Calculated properties

rutile NiF2 [P42/mnm] (-1.2% biaxial strain in the (001) plane) was studied in GGA-PBEsol, where its net magnetization equals 0.00 μB/atom.
LiMn2Ge3O9 [P-1] was studied in r²SCAN, where its net magnetization equals 0.60 μB/atom.
Within PW91, trigonal Co5Fe2Pt3 [No. 156] is found to have a net magnetization of 1.41 μB/atom.
trigonal Mn2Te3Zn [No. 164] was studied in GGA-PBEsol, where its net magnetization equals 1.35 μB/atom.
trigonal Ag2Co5Cu [No. 156] (-1.5% biaxial strain in the (0001) plane) was studied in GGA-PBEsol, where its net magnetization equals 0.99 μB/atom.
Within PBE+U, tetragonal CdCl4Ni [No. 82] (on the lattice of CdZnCl4) is found to have a net magnetization of 0.33 μB/atom.
Within r²SCAN, orthorhombic Al2FeLa3O9 [No. 65] (+3% biaxial strain in the (001) plane) is found to have a net magnetization of 0.33 μB/atom.
Within GGA-PBE, orthorhombic As3Ba3Cr [No. 64] is found to have a net magnetization of 0.43 μB/atom.
LiNbO3-type FeO3Ti (+0.8% uniaxial strain along [0001]) was studied in GGA-PBE, where its net magnetization equals 0.00 μB/atom.
Within r²SCAN, orthorhombic F7Mn3Na [No. 74] is found to have a net magnetization of 0.00 μB/atom.
CaCu5-type Co5La (+1.6% biaxial strain in the (11-20) plane, other dimensions held) was studied in GGA-PBEsol, where its net magnetization equals 1.14 μB/atom. In experiments on unstrained Co5La (CaCu5 type, P6/mmm), the saturation moment per atom is 1.18 μB.
Within GGA-PBEsol, FeCoNi [Amm2] (-1.5% biaxial strain in the (001) plane) is found to have a net magnetization of 1.53 μB/atom. In the lab, unstrained Fe0.3333Co0.3333Ni0.3333 (alloy, Fm-3m) shows a saturation moment per atom of 1.7 μB (5 K, SQUID magnetometry).
Within r²SCAN, monoclinic AlB4GaMn4 [No. 12] is found to have a net magnetization of 0.89 μB/atom.
Bi2FeAlO6 [R3] (-1.5% uniaxial strain along [0001]) was studied in GGA-PBEsol (remark: not the ground state), where its net magnetization equals 0.50 μB/atom.
Within PBE+U, tetragonal Co6InO8 [No. 139] is found to have a net magnetization of 0.00 μB/atom.
Within GGA-PBE, Co3NiCu3In [P-6m2] is found to have a net magnetization of 0.61 μB/atom.